{"formula": "Al₉WNbTi", "sg": "Fmm2", "xc": "HSE", "density of states within about 0.4 eV of the Fermi level [states/eV per atom]": 0.152}
{"formula": "Pt₂BaAs", "sg": "I-42d", "case": "-3% uniaxial strain along [110]", "xc": "OFR2", "energy relative to the unstrained cell [meV/atom]": 2.720, "uniaxial stress, positive in tension [GPa]": -1.037}
{"formula": "HfCs₂Cl₆", "sg": "Fm-3m", "xc": "GGA-PBEsol", "remark": "without LO-TO splitting", "highest zone-center phonon frequency [cm-1]": 326}
{"formula": "Ta₃Nb", "sg": "P4₂/mmc", "xc": "PBEsol+DMFT", "calculated band gap [eV]": 0.00}
{"formula": "Er2BiO2", "sg": "I4/mmm", "case": "on the lattice of La2BiO2", "xc": "HSE", "density of states within about 0.2 eV of the Fermi level [states/eV per atom]": 0.111, "spin polarisation near the Fermi level [%]": -1.91, "largest spin moment on one atom [μB]": 2.975}
{"formula": "Zn2Ge2P3Sb", "sg": "C2", "xc": "GGA-PBEsol", "bulk modulus [GPa]": 73}
{"formula": "Sc2Se3", "sg": "Pnma", "xc": "SevenNet-l3i5 (machine-learned potential)", "lowest optical phonon at the zone centre (negative if imaginary) [cm⁻¹]": 43.94}
{"formula": "hcp Al", "case": "-1.6% uniaxial strain along [0001]", "xc": "r²SCAN", "lowest optical phonon at the zone centre (negative if imaginary) [cm⁻¹]": 172.2}
{"formula": "TiNiSi4", "sg": "P4/mmm", "xc": "r2SCAN+rVV10", "volume [Å³/atom]": 14.5}
{"formula": "NbW₂", "sg": "Cmcm", "xc": "GGA-PBEsol", "volume [Å³/atom]": 16.2}
{"formula": "AlGa₃In₂P₆", "sg": "Pmm2", "xc": "PET-MAD-S 1.6 (machine-learned potential)", "bulk modulus [GPa]": 74}
{"formula": "Ni₂HfSi₂", "sg": "I4/mmm", "xc": "r2SCAN+rVV10", "volume [Å³/atom]": 13.2}
{"formula": "NbAuLi", "sg": "Cmme", "case": "at 9 GPa", "xc": "PET-OMat-S (machine-learned potential)", "volume [Å³/atom]": 14.9}
{"formula": "B₅NAs₄", "sg": "Imm2", "xc": "PET-OMat-S (machine-learned potential)", "formation energy [eV/atom]": 0.05}
{"formula": "SnGaIr₂Sr₂", "sg": "P4mm", "xc": "PET-OMAD-S (machine-learned potential)", "elastic constant C44 [GPa]": 27.52, "Poisson's ratio (Hill average)": 0.199, "longitudinal speed of sound in a polycrystal [km/s]": 3.338, "transverse speed of sound in a polycrystal [km/s]": 2.047, "elastic Debye temperature [K]": 233.3}
{"formula": "TiAg₂Li₂S₄", "sg": "I-42m", "xc": "r²SCAN", "static dielectric constant": 7.7}
{"formula": "Bi₃Au₄Ca₄As", "sg": "Imm2", "xc": "r²SCAN", "formation energy [eV/atom]": -0.78}
{"formula": "GaAs", "sg": "P6₃/mmc", "xc": "GGA-PBEsol", "remark": "without LO-TO splitting", "highest zone-center phonon frequency [cm-1]": 159, "expt.": "GaAs (F-43m): highest zone-centre phonon 268.2 cm⁻¹ (far-infrared ellipsometry)"}
{"formula": "WTe₂", "sg": "R3m", "xc": "rev-vdW-DF2", "volume [Å³/atom]": 25.9}
{"formula": "MoNa₃O₃F₃", "sg": "R3", "case": "-4.5% biaxial strain in the (0001) plane", "xc": "GGA-PBEsol", "energy relative to the unstrained cell [meV/atom]": 17.46, "mean in-plane stress, positive in tension [GPa]": -4.829}
{"formula": "Ga₃Cu₂", "sg": "P-3m1", "xc": "DFT-LDA", "density of states within about 0.2 eV of the Fermi level [states/eV per atom]": 0.385}
{"formula": "RhPtScMg", "sg": "F-43m", "xc": "r²SCAN", "Poisson's ratio (Hill average)": 0.366, "longitudinal speed of sound in a polycrystal [km/s]": 4.596, "transverse speed of sound in a polycrystal [km/s]": 2.115, "elastic Debye temperature [K]": 281.3}
{"formula": "SnCuMg", "sg": "F-43m", "xc": "AM05+SOC", "density of states within about 0.2 eV of the Fermi level [states/eV per atom]": 0.341, "mean Fermi velocity [10⁵ m/s]": 9.739}
{"formula": "C54 TiGe2", "sg": "Fddd", "xc": "HSEsol", "remark": "without LO-TO splitting", "highest zone-center phonon frequency [cm-1]": 330}
{"formula": "Al₃CuPd₂", "sg": "P-3m1", "xc": "rSCAN", "volume [Å³/atom]": 13.8}
{"formula": "HfScBa₂O₆", "sg": "Fm-3m", "xc": "DFT-LDA", "remark": "without LO-TO splitting", "highest zone-center phonon frequency [cm-1]": 774}
{"formula": "Cu₄InY₃O₈", "sg": "R-3m", "xc": "GGA-PBEsol", "formation energy [eV/atom]": -2.11}
{"formula": "CuNb", "sg": "P6₃/mmc", "xc": "HSE", "formation energy [eV/atom]": 0.67}
{"formula": "Al₂WHf₃", "sg": "P-3m1", "xc": "WC", "calculated band gap [eV]": 0.00}
{"formula": "AlTlZnSe₃Te", "sg": "P1", "case": "-1.5% biaxial strain in the (001) plane", "xc": "PET-MAD-S 1.6 (machine-learned potential)", "lowest optical phonon at the zone centre (negative if imaginary) [cm⁻¹]": 56.81}
{"formula": "CdSiBr6", "sg": "R-3", "xc": "r²SCAN", "volume [Å³/atom]": 27.3}
{"formula": "CdZn3Se4", "sg": "R3m", "case": "+2.4% biaxial strain in the (11-20) plane", "xc": "BLYP", "lowest optical phonon at the zone centre (negative if imaginary) [cm⁻¹]": 34.51}